As6Ga5In in P31m, No. 157 by HSE06 => lattice parameter along the a axis 7.026 Å, length of lattice vector c 6.678 Å, crystal density 5.309 g/cm3, nearest-neighbor distance averaged over all atoms 2.473 Å, d_min(As–first shell) 2.442 Å, longest center-to-vertex distance in the As coordination polyhedron 2.632 Å
Co4Si4TaZr in Cmmm, No. 65, biaxially strained by -0.8% in the (001) plane by r2SCAN => lattice parameter along the a axis 5.126 Å, b-axis length 9.542 Å, length of lattice vector c 5.192 Å, crystal density 8.111 g/cm3, nearest-neighbor distance averaged over all atoms 2.322 Å, d_min(Ta–first shell) 2.807 Å
Cd2MgS3 in P-3m1, No. 164, biaxially strained by -1% in the (0001) plane by r2SCAN => lattice parameter along the a axis 3.763 Å, length of lattice vector c 9.399 Å, crystal density 4.976 g/cm3, nearest-neighbor distance averaged over all atoms 2.661 Å, d_min(Mg–first shell) 2.617 Å, longest center-to-vertex distance in the Mg coordination polyhedron 2.617 Å
HfAu4 in I4/m, +0.5% uniaxial strain along [001] by r2SCAN => lattice parameter along the a axis 6.639 Å, length of lattice vector c 4.044 Å, crystal density 18.00 g/cm3, nearest-neighbor distance averaged over all atoms 2.859 Å, d_min(Hf–first shell) 2.900 Å, longest center-to-vertex distance in the Hf coordination polyhedron 2.951 Å
Cl5Fr2NbSe in I4mm, No. 107, under uniaxial strain of +3% in the [001] direction by r2SCAN => lattice parameter along the a axis 7.474 Å, length of lattice vector c 10.97 Å, crystal density 4.309 g/cm3, nearest-neighbor distance averaged over all atoms 2.716 Å, d_min(Nb–first shell) 2.335 Å, longest center-to-vertex distance in the Nb coordination polyhedron 2.605 Å
chalcopyrite CuGaSe2, biaxially strained by +0.75% in the (110) plane by r2SCAN => lattice parameter along the a axis 5.614 Å, length of lattice vector c 11.18 Å, crystal density 5.489 g/cm3, nearest-neighbor distance averaged over all atoms 2.419 Å, d_min(Se–first shell) 2.413 Å, longest center-to-vertex distance in the Se coordination polyhedron 2.442 Å [expt.: unstrained CuGaSe2 (chalcopyrite, I-42d): a = 5.61 Å (300 K), density 5.56 g/cm³]
Mo5Ta3 in P4mm, No. 99 by r2SCAN => lattice parameter along the a axis 3.190 Å, length of lattice vector c 12.92 Å, crystal density 12.92 g/cm3, nearest-neighbor distance averaged over all atoms 2.744 Å
MoPt in Pmma, No. 51, under uniaxial strain of -0.5% in the [001] direction by r2SCAN => lattice parameter along the a axis 4.481 Å, b-axis length 2.732 Å, length of lattice vector c 4.930 Å, crystal density 16.02 g/cm3, nearest-neighbor distance averaged over all atoms 2.732 Å, d_min(Mo–first shell) 2.732 Å [expt.: MoPt (Pmma): a = 4.475, b = 2.729, c = 4.914 Å (on the paper's own axes); unstrained MoPt (phase not stated): density 15.7 g/cm³ (approximate)]